Task: estimate the HSE06 result for the (100) surface of Ga3NAsSb [Imm2] (5.6 Å film).
Answer: computed smallest direct gap 0.475 eV

Task: estimate the PBEsol result for FeCoSn4 [No. 97].
Answer: lattice constant a 6.321 Å, lattice constant c 5.375 Å, density 9.117 g/cm³, mean distance to the nearest neighbour 2.705 Å and shortest distance between two atoms 2.687 Å

Q: What does HSE06 give for Pb3SnS2Se2 (110) [No. 123] (11.9 Å thick)?
A: The electron affinity is 3.00 eV.

Q: What does HSE06 give for MnFe2Pt [I4/mmm] (remark: not the ground state; doubtful: it includes the strain energy of another functional's geometry)?
A: The formation energy is -0.18 eV/atom.

Q: What does PBEsol give for Hf substituting for Nb in Ti3Nb2Ru5 [P-1] (1 in 6)?
A: The density of states within about 0.4 eV of the Fermi level is 0.622 states/eV per atom.

Q: What does TM give for ordered CdSe0.5Te0.5 [No. 156]?
A: The computed widest gap near the Fermi level is 0.434 eV and the computed gap between filled and empty levels is 0.434 eV.

Measurements on bulk HfS0.5Se1.5 (alloy, P-3m1) find a band gap of 1.35 eV (300 K, optical absorption edge).
Q: What does HISS+SOC give for a nanosheet of ordered HfS0.5Se1.5 [No. 10] (2-layer slab)?
A: The computed smallest direct gap is 1.534 eV.

Task: estimate the LDA result for a nanosheet of MgPbBr4 [No. 10] (2-layer slab).
Answer: ionization potential 6.81 eV

Q: What does HSE06 give for a neutral Ca vacancy in CaRuCoSi2 [I-4m2] (25-atom cell, from the pure elements) (remark: doubtful: it includes the strain energy of another functional's geometry)?
A: The formation energy is 3.88 eV.

Task: estimate the AM05 result for TiTcCoSn [No. 216] (remark: doubtful: it includes the strain energy of another functional's geometry).
Answer: formation energy -0.30 eV/atom

Task: estimate the PBEsol result for β-LiAlH4 (001) (13.0 Å thick).
Answer: computed band gap 3.82 eV

Task: estimate the SevenNet-0 (machine-learned potential) result for a v_{B}^{0} center in SrPd3CuB [No. 191] (supercell size: 36 atoms, reference: pure elements).
Answer: formation energy 0.82 eV

Task: estimate the PBEsol+DMFT result for a Be_{Cu} center in Ba2CuO3 [No. 71] (1 in every 5 substituted) (remark: doubtful: the result may have an error that comes from the set-up or the analysis).
Answer: largest lasting moment of a d shell in the paramagnet 0.017 μB and largest instantaneous moment of a d shell 0.358 μB

Task: estimate the HSE06 result for the (100) surface of K2MnI5 [I4mm] (12.5 Å film).
Answer: mean distance to the nearest neighbour 2.970 Å, distance between the film's outermost nuclei 11.77 Å and shortest distance between two atoms 2.705 Å

Q: What does r2SCAN+SOC give for a neutral Pt vacancy in Mo6PtAl [P-4m2] (32-atom cell, from the pure elements) (remark: doubtful: it includes the strain energy of another functional's geometry)?
A: The formation energy is 3.55 eV.

Task: estimate the optB88-vdW result for a nanosheet of PdNb2S2Se4 [No. 12] (2-layer slab).
Answer: work function 5.52 eV

Task: estimate the PBEsol result for Hf2Pt2InSb (110) [No. 122] (6.7 Å thick).
Answer: work function 4.36 eV

Q: What does PBEsol give for SrPdP [No. 198]?
A: The Poisson's ratio (Hill average) is 0.341, the longitudinal speed of sound in a polycrystal is 4.562 km/s, the transverse speed of sound in a polycrystal is 2.243 km/s and the elastic Debye temperature is 269.8 K.

Task: estimate the r2SCAN+SOC result for MoIr5 (110) [No. 12] (10.4 Å thick).
Answer: work function 5.29 eV

Task: estimate the SevenNet-0 (machine-learned potential) result for Li2TiF6 [P-31m].
Answer: bulk modulus 56 GPa

Task: estimate the HSE06 result for Mg2HgS3 (010) [No. 43] (12.1 Å thick).
Answer: computed smallest direct gap 3.063 eV

Task: estimate the OFR2 result for WPt3CuAg [No. 139].
Answer: computed band gap 0.00 eV

Q: What does LDA give for a v_{Si}^{0} center (site 3 of 3) in ordered Sn0.375Ge0.25Si0.375 [No. 156] (supercell size: 32 atoms, reference: pure elements)?
A: The formation energy is 0.04 eV.

Task: estimate the PBEsol result for a Bi_{Se} center in Ga2SSeTe [No. 8] (1 in every 6 substituted).
Answer: computed widest gap near the Fermi level 0.631 eV and computed gap between filled and empty levels 0.000 eV

Q: What does HSE06 give for Ti3Fe2Pd (110) [No. 123] (8.1 Å thick)?
A: The density of states within about 0.2 eV of the Fermi level is 0.554 states/eV per atom.

Q: What does r2SCAN give for Li2AuSn2 (001) [No. 141] (9.8 Å thick) (remark: doubtful)?
A: The density of states within about 0.2 eV of the Fermi level is 0.460 states/eV per atom.

Task: estimate the r2SCAN result for ordered Hf0.75Zr0.25Ru [No. 47].
Answer: density of states within about 0.4 eV of the Fermi level 0.249 states/eV per atom

Q: What does HSE06 give for ordered Cd0.375Hg0.125Mg0.5S0.25Se0.75 [No. 8]?
A: The formation energy is -1.03 eV/atom.

Experiment gives ZnTe (F-43m) a surface energy of 0.56 J/m² ((110) face, fracture energy, fracture experiments).
Task: estimate the PET-OMat-S (machine-learned potential) result for ZnTe (11-20) [No. 181] (9.2 Å thick).
Answer: surface energy 0.27 J/m2

Task: estimate the TASK result for a neutral Cl vacancy (site 1 of 2) in Ag2PbSnCl6 [R3] (30-atom cell).
Answer: net spin moment of the cell 1.004 μB and largest spin moment on one atom 0.134 μB

Task: estimate the SevenNet-0 (machine-learned potential) result for an O_{i}^{0} center in ordered Si0.5Sn0.5 [No. 25] (supercell of 24 atoms, under silicon-rich conditions) (remark: doubtful: it relaxed to a cell whose proportions differ from the given one's by over 8%).
Answer: formation energy -2.91 eV

Task: estimate the r2SCAN+rVV10 result for PtNi5GeSi5 [No. 6].
Answer: density of states within about 0.4 eV of the Fermi level 0.262 states/eV per atom